First-principles data

At the GGA-PBE level, Au4 V1(110) in I4/m, No. 87 (slab thickness = 4.6 Å) shows an electron work function of 4.90 eV. At the GGA-PBEsol level, ordered Cs₀.₂₅K₀.₇₅ in P4/mmm, No. 123 shows a density of states within about 0.2 eV of the Fermi energy of 0.897 states/eV per atom. Experiment gives Ni3 Sn4 (C2/m) a formation enthalpy of -177.3 kJ/mol, or -0.2625 eV/atom. At the optB88-vdW level, Ni3 Sn4 in C2/m, No. 12 (remark: doubtful: it includes the strain energy of another functional's geometry) shows a formation energy of -0.11 eV per atom. At the PET-OMAD-S (machine-learned potential) level, a neutral aluminum antisite on the hafnium site (Al_Hf) in Al3 Au1 Hf2 in R3̄m, No. 166 (24-atom supercell, referenced to the pure elements) shows a formation enthalpy of 1.41 eV. According to GGA-PBE, Au1 Cu1 Sb2(101̄0) in P3̄m1, No. 164 (slab thickness = 11.3 Å) has an average nearest-neighbor distance of 2.679 Å, a distance between the top and bottom atomic planes of the slab of 9.854 Å and a min. internuclear distance of 2.641 Å. According to PBE+D3, Bi1 Sb3 Te6 in Cm, No. 8 (remark: doubtful: the average over energy may be far from the value at the Fermi level itself, and can even change the other way) has a density of states within about 0.4 eV of the Fermi energy of 0.097 states/eV per atom. As measured, bulk CsCl (Pm-3m) has a band gap of 8.1 eV. At the PW91 level, β-cesium chloride(110) (slab thickness = 14.6 Å) shows a calculated smallest valence-to-conduction band gap at the same k-point of 4.328 eV. Experiment gives bulk ZnS0.5Te0.5 (alloy) a band gap of 2.36 eV. At the HSE06@PBE level, the (11-20) surface of Zn2STe in R3m (6.1 Å film) shows a calculated VBM–CBM gap of 2.58 eV. According to GGA-PBEsol, a neutral N vacancy (site 3 of 4) in Ge2SiN4 in Cc (28-atom cell) has a maximum local spin moment of 0.224 μB. At the GGA-PBEsol level, a neutral interstitial oxygen atom (Oᵢ) in rock salt hafnium nitride in Fm3̄m, No. 225 (32-site supercell, μ_N at the N-rich limit) (remark: doubtful: it includes the strain energy of another functional's geometry) shows a formation enthalpy of -0.69 eV. At the MS2 level, Pd in Im-3m shows a density of states within about 0.4 eV of the Fermi energy of 1.167 states/eV per atom. According to MS2, a bismuth dopant on a germanium site (Bi_Ge) (site 5 of 5) in ordered Si₀.₅Ge₂.₅N₄ in Pm, No. 6 (substitution level 1/10) (remark: doubtful: the moment doesn't fit the electron count, so bands are partly filled on this k-mesh) has a net spin magnetisation per cell of 0.572 μB and a maximum local spin moment of 0.113 μB.